Measurements on unstrained NiMoO4 (C2/m) find an ordered moment of 1.45 μB (for Ni, 1.5 K, neutron powder diffraction).
Q: What does DFT (r2SCAN) give for wolframite-type NiMoO4 in P2/c (-1.2% uniaxial strain along [100]) (remark: not the ground state)?
A: The maximum atom-resolved spin moment is 1.645 μ_B, the energy difference ΔE with respect to the unstrained lattice is 0.770 meV/atom and the σ (uniaxial, tension positive) is -1.953 GPa.

Q: What does AM05 give for BaCa2SrNb2O9 in P-3m1?
A: The atomic volume is 15.8 Å³ per atom.

Q: What does hybrid DFT (HSE06) give for Ni2AgGa2 in P-3m1 (lattice fixed to that of Pt2AgGa2)?
A: The computed bandgap energy is 0.00 eV.

Task: estimate the DFT-PBEsol result for YScAg2S4 in Cmm2 (remark: doubtful).
Answer: total (electronic + ionic) dielectric constant 21.4

Task: estimate the HSE06+D3(BJ) result for SnPtS2Se2 in P-3m1 ((0001) biaxial strain, ε = -2%).
Answer: computed minimum direct band gap 2.007 eV, energy difference ΔE with respect to the unstrained lattice 9.236 meV/atom and direction-averaged in-plane stress σ_ip (positive for tension) -3.580 GPa

Task: estimate the hybrid DFT (HSE06) result for LaAlTa2O8 in Imm2.
Answer: formation energy per atom -3.03 eV/atom

Task: estimate the CAM-B3LYP result for Cs2SrMgBr6 in Fm-3m.
Answer: computed bandgap energy 8.06 eV

As measured, unstrained WSe2 (P63/mmc) has a highest zone-centre phonon of 310 cm⁻¹ (resonant Raman scattering).
Q: What does r2SCAN+rVV10 give for 2H-WSe2 in P6_3/mmc ((0001) biaxial strain, ε = +3%) (remark: without LO-TO splitting)?
A: The highest optical phonon frequency at Γ is 300 cm^-1.

Task: estimate the DFT-PBEsol result for Ba2AlTaO6 in Fm-3m.
Answer: atomic volume 12.5 Å³ per atom

Task: estimate the WC result for OsGaTl in I4mm.
Answer: D(E) averaged from about 0.2 eV below to about 0.2 eV above E_F 0.239 states/eV per atom and mean magnitude of the group velocity on the Fermi surface 4.835 10⁵ m/s

Task: estimate the hybrid DFT (HSE06) result for Hf4PtPd in P4/mmm (under uniaxial strain of +1.2% in the [001] direction).
Answer: D(E) averaged from about 0.2 eV below to about 0.2 eV above E_F 0.453 states/eV per atom, energy difference ΔE with respect to the unstrained lattice 0.954 meV/atom and σ (uniaxial, tension positive) 1.029 GPa

Task: estimate the DFT (LDA) result for Si3CGe2 in I-4m2 (under uniaxial strain of -3.6% in the [110] direction).
Answer: computed bandgap energy 0.00 eV

Task: estimate the DFT-PBEsol result for AlB2-type HfB2 in P6/mmm (+1% uniaxial strain along [1-100]) (remark: without LO-TO splitting).
Answer: highest optical phonon frequency at Γ 814 cm^-1

Q: What does DFT-PBEsol give for ordered Mg0.25Zn0.75S0.5Se0.5 in C2?
A: The formation energy per atom is -0.88 eV/atom.

Task: estimate the EAM (force field) result for L10 AuCu in P4/mmm (+2% uniaxial strain along [110]) (remark: doubtful: it relaxed to a cell whose proportions differ from the given one's by over 8%).
Answer: energy difference ΔE with respect to the unstrained lattice 1.012 meV/atom and σ (uniaxial, tension positive) 1.116 GPa

Task: estimate the DFT (r2SCAN) result for ordered Zn0.8Cd0.2S in I-4m2.
Answer: formation energy per atom -0.95 eV/atom

Q: What does DFT (r2SCAN) give for ordered PbGeSe0.5Te1.5 in R-3m?
A: The formation energy per atom is -0.24 eV/atom.

Q: What does hybrid DFT (HSE06) give for PbMgSnHgTe4 in P2/m (remark: doubtful: the cell and its end members may not have kept one structure)?
A: The mixing enthalpy with respect to P2/m PbSn2HgTe4 and P2/m PbMg2HgTe4 is 19.89 meV/atom.

In the lab, MgCu2SiS4 (orthorhombic, Pmn21) shows a density of 3.392 g/cm³ (from X-ray cell).
Q: What does DFT (r2SCAN) give for MgCu2SiS4 in I-42m?
A: The lattice constant a is 5.391 Å, the c lattice constant is 10.23 Å, the density is 3.438 g/cm^3, the mean nearest-neighbor separation is 2.222 Å, the smallest first-neighbour distance of copper is 2.298 Å and the first-shell Cu bond distance (max.) is 2.298 Å.

Q: What does hybrid DFT (HSE06) give for GeSiC in P3m1?
A: The computed bandgap energy is 0.00 eV.

Task: estimate the DFT (r2SCAN) result for Sc3CoAl3Si2 in P-62m.
Answer: density 3.720 g/cm^3, mean nearest-neighbor separation 2.574 Å, lattice constant a 6.562 Å, c lattice constant 3.961 Å and average nearest-neighbor distance at the 9-coordinate Si site 2.730 Å

Task: estimate the DFT (r2SCAN) result for PdCoIn2 in Fm-3m.
Answer: lowest optical phonon frequency at Γ (imaginary shown as negative) 124.8 cm^-1

Q: What does hybrid DFT (HSE06) give for Bi2O2S in P-3m1?
A: The computed bandgap energy is 2.39 eV.

Q: What does RPA@r2SCAN give for Sr2AuSb in P4/mmm?
A: The relative total energy (Fm-3m phase taken as zero) is 109.0 meV/atom.

In experiments on SnSSe (alloy, P-3m1), the band gap is 1.59 eV (nanostructure, diffuse reflectance).
Task: estimate the MS1 result for SnSSe in Cc.
Answer: computed bandgap energy 2.02 eV

Task: estimate the DFT (LDA) result for Mg6Au2Pd in P-3m1 (remark: doubtful: it includes the strain energy of another functional's geometry).
Answer: formation energy per atom -0.46 eV/atom

Q: What does BLYP give for MgPt2In in Pmm2?
A: The formation energy per atom is -0.66 eV/atom.

Task: estimate the DFT (r2SCAN) result for YPdP in P6_3/mmc ((0001) biaxial strain, ε = +2%) (remark: doubtful: the average over energy may be far from the value at the Fermi level itself, and can even change the other way).
Answer: D(E) averaged from about 0.2 eV below to about 0.2 eV above E_F 0.304 states/eV per atom

Q: What does GAM give for MgHfN2 in R-3m?
A: The atomic volume is 11.4 Å³ per atom.

Task: estimate the hybrid DFT (HSE06) result for Na2SeS in P63mc.
Answer: computed bandgap energy 1.83 eV

Q: What does DFT (r2SCAN) give for BaMgS2 in Cmcm?
A: The atomic volume is 26.4 Å³ per atom.

Task: estimate the DFT (r2SCAN) result for SrCdSi in P6_3/mmc (lattice fixed to that of SrAgSi).
Answer: c-axis resistivity scaling figure of merit (ρ_0λ) 93.69 10⁻¹⁶ Ω m²